Computed values

Formula, Symmetry, Theory, Remark, Result, observed
Sr2InNbO6, P4/mmm, SevenNet-0 (machine-learned potential), -, volume 14 Å³ per atom, Sr2InNbO6 (P21/c): volume = 13.35 Å³/atom (diffraction)
BaSrBi6, P4/mmm, DFT-PBEsol, doubtful, density of states within about 0.2 eV of the Fermi level 0.538 states/eV per atom, -